Computed values

| Formula | Space group | System | Functional | Remark | Result | observed |
|---|---|---|---|---|---|---|
| MgCdHg4S6 | Cm, monoclinic | - | GLLB-SC | - | calculated minimum direct band gap 1.317 eV | - |
| CsNa2Bi | Pmmn, orthorhombic | on the lattice of RbNa2Bi | r2SCAN meta-GGA | - | calculated minimum direct band gap 0.568 eV | - |
| Ag3PS4 | Pmn21, orthorhombic | -3.6% uniaxial strain along [010] | Hartree-Fock | - | calculated minimum direct band gap 9.218 eV | unstrained Ag3PS4 (Pmn21): optical gap = 2.43 eV (at room temperature, by diffuse reflectance) |
| NaLuTe2 | R-3m, rhombohedral | - | CAM-B3LYP+SOC | - | calculated minimum direct band gap 5.461 eV | - |
| Ca10N4SeS3 | P1, triclinic | - | HSE12s+SOC | - | calculated minimum direct band gap 2.353 eV | - |
| PbIn2SnO6 | R-3, rhombohedral | at 1.5 GPa | TM | - | calculated minimum direct band gap 2.007 eV | - |
| Pb3Mg3SSe5 | P3m1 | - | rSCAN | - | calculated minimum direct band gap 1.292 eV | - |
| SeBr3 | Cm, monoclinic | at 3 GPa | DFT-LDA | - | calculated minimum direct band gap 1.467 eV | - |
| CaTa2O6 | P4/mmm, tetragonal | - | MN15 | - | calculated minimum direct band gap 5.958 eV | - |
| YSb2O4Cl | P4/mmm, tetragonal | - | r2SCAN meta-GGA | - | calculated minimum direct band gap 1.876 eV | - |
| La2ZnPtO6 | R-3, rhombohedral | - | evGW0@PBEsol | - | calculated minimum direct band gap 3.476 eV | - |
| PbSrPBr | R3m, rhombohedral | - | HSE06 hybrid DFT | - | calculated minimum direct band gap 1.992 eV; median optical excitation energy 4.815 eV | - |
| C22H18N4O6S2 | P21/c, monoclinic | +1.5% uniaxial strain along [100], other dimensions held | CAM-B3LYP | doubtful: the k-mesh, or the interpolation on it, may be too coarse | calculated minimum direct band gap 4.509 eV | - |
| NiAs-type BaO | P63/mmc | -1% biaxial strain in the (10-10) plane | HSE06 hybrid DFT | - | calculated minimum direct band gap 3.838 eV; strain-induced change in total energy 1.930 meV/atom; ⟨σ∥⟩ (tension positive) -1.411 GPa | unstrained BaO (NaCl type, Fm-3m): smallest direct gap = 3.98 eV (single crystal, 2 K, direct gap at X point) |
| SrAl2O4 | P21, monoclinic | -1.5% biaxial strain in the (010) plane | TPSS | - | calculated minimum direct band gap 4.595 eV | unstrained SrAl2O4 (P21): optical gap = 6.5 eV (onset of fundamental absorption in VUV spectra) |
| Ag2HfSSe2 | C2/m | - | HSE06 hybrid DFT | - | calculated minimum direct band gap 1.664 eV; median optical excitation energy 5.104 eV | - |